Calculations on the (11-20) surface of In2PSb (R3m) (8.8 Å film) with PBEsol yield an E_vac − E_CBM of 3.9 eV.
Calculations on marcasite-type CuSe2 with PBEsol (remark: doubtful: it includes the strain energy of another functional's geometry) yield a formation energy from the elements of -0.1 eV/atom. In experiments on it, the formation enthalpy is -43.1 kJ/mol, or -0.1489 eV/atom (powder, 298.15 K, calorimetry).
Calculations on AlCu(11-20) surface (P-6m2) (6.9 Å thick) with r2SCAN yield a surface energy γ of 1.2 J m⁻².
Calculations on a Bi dopant on a Sb site in InGa2As2Sb (P3m1) (1 out of 4) with PBE (remark: doubtful: it includes the strain energy of another functional's geometry) yield a substitutional energy of 0.5 eV.